Computed values

## Br2MgP2Y2 [R3m]
TPSS results
calculated minimum vertical band gap: 1.390 eV

## Cd3HgS2Se2 [P3m1], -1% biaxial strain parallel to (0001)
r2SCAN results
volume per atom: 27.0 Å^3/atom

## S2Se2VZr [Pm], [001] axis strained uniaxially by +2%
LDA results
net spin moment: 0.15 μB/atom

## GdAlO3 [P3m1]
LDA results
volume per atom: 11.7 Å^3/atom
experiment: GdAlO3 (Pnma): volume = 10.38 Å³/atom (295 K, diffraction)

## Sb4SeTe [P-3m1]
SevenNet-0 (machine-learned potential) results
volume per atom: 31.2 Å^3/atom

## Mo2S7TeV2 [P3m1], -2% biaxial strain parallel to (0001)
PBE+D3(BJ) results
net spin moment: 0.11 μB/atom

## In2GaAlS6 [Cm]
PBE results
m_h* (harmonic average over directions): 1.062 mₑ

## rutile titanium dioxide [P42/mnm], +2.4% biaxial strain parallel to (001)
GW (G₀W₀@PBEsol) results
calculated bandgap energy: 3.32 eV
experiment: unstrained TiO2 (rutile, P42/mnm): band gap = 3.0 eV (bulk)

## GeSnSeTe [R3m]
PBE results
theoretical density: 5.829 g/cm3
mean nearest-neighbor separation: 2.872 Å
cell length a: 4.248 Å
c lattice constant: 21.75 Å
average nearest-neighbor distance at the 6-coordinate Ge site: 2.996 Å

## CdMgTe2 [P4/mmm]
PBEsol results
remark: doubtful
density of states within about 0.4 eV of the Fermi energy: 0.222 states/eV per atom

## CsCl-type AgSc
optB86b-vdW results
density of states within about 0.2 eV of the Fermi energy: 0.848 states/eV per atom
average Fermi velocity: 4.299 10⁵ m/s

## AsGa2P [P3m1], at a pressure of 1.5 GPa
PBE results
volume per atom: 22.1 Å^3/atom

## Bi2OSi2 [I4/mmm]
MACE-MPA-0 (machine-learned potential) results
remark: without LO-TO splitting
highest optical phonon frequency at Γ: 974 1/cm

## spinel cobalt orthosilicate, +2.4% biaxial strain parallel to (110)
PET-OMat-S (machine-learned potential) results
E_strain: 11.21 meV per atom
mean in-plane normal stress in the tension-positive convention: 7.421 GPa

## AlB3N4 [Pmm2], at 6 GPa
LDA results
calculated minimum vertical band gap: 2.724 eV

## cubic perovskite rubidium magnesium fluoride
PBEsol results
static dielectric constant ε_0: 6.3

## GaInP2 [P-4m2], in the unit cell of InGaAs2
revPBE+D3(BJ) results
wavenumber of the lowest-lying optical phonon at the Brillouin zone centre (negative if imaginary): 81.83 1/cm

## CdZnGeO4 [Imma]
MACE-MPA-0 (machine-learned potential) results
remark: without LO-TO splitting
highest optical phonon frequency at Γ: 652 1/cm

## Pb2Pd [I4/mmm]
optB88-vdW results
calculated bandgap energy: 0.00 eV
experiment: Pb2Pd (C16, I4/mcm): band gap = 0 eV (a metal, no gap)

## AsCu2Mn2Sb [P4mm]
PBEsol results
remark: not the ground state
net spin moment: 1.19 μB/atom

## CoZnAl [F-43m]
rSCAN results
E_f: 0.08 eV atom⁻¹

## GeIn2O7Si [Cm]
MACE-MPA-0 (machine-learned potential) results
Voigt–Reuss–Hill shear modulus: 51.87 GPa
Young's modulus (Voigt–Reuss–Hill average): 137.2 GPa
VRH Poisson's ratio: 0.323
v_L (polycrystal): 6.202 km/s
transverse acoustic velocity v_T in polycrystalline form: 3.171 km/s
Θ_D (elastic): 450.5 K

## AlW [Cmmm]
WC results
density of states within about 0.2 eV of the Fermi energy: 0.452 states/eV per atom
average Fermi velocity: 6.940 10⁵ m/s

## VCoSi [F-43m]
WC results
CBM effective mass: 0.34 mₑ

## Ga2NiTa [I4/mmm]
PBEsol results
volume per atom: 14.5 Å^3/atom

## AlLaO4Pb [I4mm]
GW (G₀W₀@PBE) results
calculated minimum vertical band gap: 4.182 eV

## BaGeTi [P4/nmm]
revPBE results
density of states within about 0.2 eV of the Fermi energy: 1.198 states/eV per atom

## GaIn2O6Sc [R3]
PBE results
CBM effective mass: 0.28 mₑ

## Li16N8OSb2 [R-3]
PBE+D3 results
m_h* (harmonic average over directions): 0.853 mₑ

## hcp Li [P63/mmc], +2% uniaxial strain along [11-20]
PBE results
density of states within about 0.2 eV of the Fermi energy: 0.493 states/eV per atom
average Fermi velocity: 7.617 10⁵ m/s
E_strain: 0.236 meV per atom
uniaxial stress (tension positive): 0.101 GPa

## Al3NiPt [P3m1]
PBEsol results
density of states within about 0.2 eV of the Fermi energy: 0.210 states/eV per atom

## Cd3HgS3Se [Pm], [001] axis strained uniaxially by +3%
PBEsol results
remark: doubtful: the gap is so narrow that the bands may be inverted
CBM effective mass: 0.05 mₑ